DFT results

| crystal | symmetry | system | functional | remark | result | experimental value |
|---|---|---|---|---|---|---|
| β1-Cu3Al | - | Bi dopant on an Al site, dopant: Bi, 25% | HSE12 | doubtful | DOS near EF (about ±0.4 eV) 0.244 states/eV per atom | - |
| orthorhombic MgScPt4Si2 | Amm2 | neutral vacant platinum site (VPt) (site 2 of 2), supercell of 24 atoms | r²SCAN | - | DOS near EF (about ±0.4 eV) 0.335 states/eV per atom | - |
| Ti2RuAl3 | P63/mmc | neutral H interstitial, 36-atom cell | r2SCAN+SOC | - | DOS near EF (about ±0.4 eV) 0.800 states/eV per atom | - |
| 2H-niobium diselenide | P63/mmc | titanium replacing niobium (TiNb), 1 of 8 replaced | rVV10 | - | DOS near EF (about ±0.4 eV) 0.660 states/eV per atom; electron spin polarization in an energy window around EF -7.46 %; net spin magnetisation per cell 0.944 Bohr magnetons; maximum site-projected spin moment 0.345 Bohr magnetons | - |
| cubic TiTaMoRu | F-43m | bismuth replacing tantalum (BiTa), 1 of 8 replaced | PBEsol | - | DOS near EF (about ±0.4 eV) 0.724 states/eV per atom | - |
| TiTaW6 | P4/mmm | Bi substituting for Ta, 1 in 4 | HISS | - | DOS near EF (about ±0.4 eV) 0.422 states/eV per atom | - |
| orthorhombic manganese orthogermanate | Pbam | - | PBEsol | not the ground state | DOS near EF (about ±0.4 eV) 0.156 states/eV per atom; electron spin polarization in an energy window around EF 70.26 %; maximum site-projected spin moment 4.217 Bohr magnetons | - |
| Ba2Au4AlGe3 | P-4m2 | Sr substituting for Ba, 25% Sr | vdW-DF3-opt2 | - | DOS near EF (about ±0.4 eV) 0.441 states/eV per atom | - |
| La4Ni4Ge2AsP | Imm2 | - | BEEF-vdW | - | DOS near EF (about ±0.4 eV) 0.693 states/eV per atom | - |
| tetragonal Mn3Fe4Pd3Ni4 | P4mm | copper replacing nickel (CuNi) (site 4 of 4), x_Cu = 25% | PBEsol | - | DOS near EF (about ±0.4 eV) 0.914 states/eV per atom; electron spin polarization in an energy window around EF -41.59 %; net spin magnetisation per cell 24.83 Bohr magnetons; maximum site-projected spin moment 3.682 Bohr magnetons | - |
| trigonal ZrPtSe2Te2 | P3m1 | antimony replacing selenium (SbSe) (next to 3 Zr), 1 of 8 replaced | mBEEF | - | DOS near EF (about ±0.4 eV) 0.208 states/eV per atom | - |
| hexagonal ordered Ta0.875Nb0.125N | P-6m2 | - | OFR2 | - | DOS near EF (about ±0.4 eV) 0.174 states/eV per atom | - |
| Ca2AuCuP2 | P-6m2 | neutral P vacancy (next to 3 Cu), 24-atom cell | LDA | - | DOS near EF (about ±0.4 eV) 0.323 states/eV per atom | - |
| monoclinic YCo3 | C2/m | - | PBEsol | - | DOS near EF (about ±0.4 eV) 1.334 states/eV per atom; electron spin polarization in an energy window around EF -55.36 %; maximum site-projected spin moment 1.440 Bohr magnetons | YCo3 (R-3m): ordered moment = 0.8 μB (single crystal, for Co, polarised neutron diffraction) |
| cubic Nb6PtGe | Pm-3 | - | PBEsol | - | DOS near EF (about ±0.4 eV) 1.190 states/eV per atom | - |
| tetragonal V5CrPd2 | P-4m2 | - | PBEsol+SOC | doubtful | DOS near EF (about ±0.4 eV) 1.323 states/eV per atom; maximum site-projected spin moment 1.282 Bohr magnetons; largest orbital moment magnitude on any atom 0.004 Bohr magnetons; ΔE_mix vs. Pm-3n V3Pd and Pm-3n Cr3Pd -1.307 meV per atom | - |
| trigonal Ni7PtSn8 | P-3m1 | - | BEEF-vdW | - | DOS near EF (about ±0.4 eV) 0.462 states/eV per atom | - |
| orthorhombic MoNiSi | Pnma | - | r2SCAN+rVV10 | - | DOS near EF (about ±0.4 eV) 0.668 states/eV per atom | - |
| V2GaC | P63/mmc | Fe substituting for V, 25% Fe | r²SCAN | - | DOS near EF (about ±0.4 eV) 0.481 states/eV per atom; electron spin polarization in an energy window around EF -24.75 %; net spin magnetisation per cell 1.838 Bohr magnetons; maximum site-projected spin moment 1.949 Bohr magnetons | - |
| orthorhombic Mg5PdZn2 | Fmmm | gold replacing palladium (AuPd), 1 of 8 replaced | HSE03 | - | DOS near EF (about ±0.4 eV) 0.290 states/eV per atom | - |
| tetragonal EuCoGe3 | I4mm | - | r²SCAN | - | DOS near EF (about ±0.4 eV) 1.185 states/eV per atom; electron spin polarization in an energy window around EF 68.93 %; maximum site-projected spin moment 6.752 Bohr magnetons | - |
| HfTi3N4 | I4/mmm | neutral N vacancy (next to 2 Hf and 4 Ti), 32-atom cell | r²SCAN | - | DOS near EF (about ±0.4 eV) 0.422 states/eV per atom | - |
| cubic YAg5 | F-43m | - | LDA | - | DOS near EF (about ±0.4 eV) 0.495 states/eV per atom | - |
| hexagonal YCu2Zn3 | P6/mmm | - | WC | - | DOS near EF (about ±0.4 eV) 0.458 states/eV per atom | - |
| Mg2Pt9Ga | P4/mmm | neutral Pt vacancy (site 2 of 4), 24-atom cell | WC | - | DOS near EF (about ±0.4 eV) 0.701 states/eV per atom | - |
| cubic NiZnAs | F-43m | - | PBEsol | - | DOS near EF (about ±0.4 eV) 0.417 states/eV per atom | - |
| monoclinic Ni7Zn3 | C2/m | - | HSE03 | - | DOS near EF (about ±0.4 eV) 0.334 states/eV per atom; electron spin polarization in an energy window around EF -34.09 %; maximum site-projected spin moment 0.832 Bohr magnetons | - |
| tetragonal Sr2Pd3CuZn4 | P-4m2 | gold replacing zinc (AuZn) (site 3 of 3), x_Au = 25% | r2SCAN+D3(BJ)-ATM | - | DOS near EF (about ±0.4 eV) 0.324 states/eV per atom | - |
| trigonal Ag7Cu2 | P-3m1 | - | r2SCAN+SOC | - | DOS near EF (about ±0.4 eV) 0.264 states/eV per atom | - |
| Lu2AlGaC2 | Pm | - | optB88-vdW | - | DOS near EF (about ±0.4 eV) 0.123 states/eV per atom | - |
| monoclinic SrPd6In6 | C2/m | neutral palladium interstitial (Pd_i), supercell of 26 atoms | HSE06 | - | DOS near EF (about ±0.4 eV) 0.360 states/eV per atom | - |
| TiTa3W2N6 | P3m1 | - | v2-sregTM | - | DOS near EF (about ±0.4 eV) 0.361 states/eV per atom; electron spin polarization in an energy window around EF -6.91 %; maximum site-projected spin moment 0.194 Bohr magnetons | - |